Computed values

According to DFT (r2SCAN), ScPt5Sb (P4/mmm) (at 4.5 GPa) has an electronic DOS in a window of about ±0.2 eV centered on the Fermi energy of 0.145 states/eV per atom.
At the DFT (r2SCAN) level, Hf3Pt2FeAl3 (P-62m, #189) shows a ΔEf of -0.84 eV per atom.
At the r2SCAN+D3(BJ) level, Ga3Se2S (P3m1, #156) shows a ΔEf of -0.72 eV per atom.
At the OFR2 level, Ga6AlAsSb6 (R3m, #160) (at 4 GPa) shows an electronic DOS in a window of about ±0.4 eV centered on the Fermi energy of 0.046 states/eV per atom.
At the PBEsol+SOC level, TaCu3 (Fm-3m, #225) shows a ΔEf of 0.10 eV per atom.
According to DFT-PBEsol, Al2B2P3N (P3m1, #156) has a ΔEf of -0.48 eV per atom.
At the DFT (LDA) level, TiRuAl5 (P4/mmm, #123) ((001)-plane biaxial strain: -3%) shows an electronic DOS in a window of about ±0.2 eV centered on the Fermi energy of 0.376 states/eV per atom.
According to MACE-MPA-0 (machine-learned potential), Zn2TiO4 (I4/mmm) has a ΔEf of -1.88 eV per atom. In the lab, Zn2TiO4 (Fd-3m) shows a formation enthalpy of -1650 kJ/mol (298 K, experimental value quoted from Kubaschewski's tables).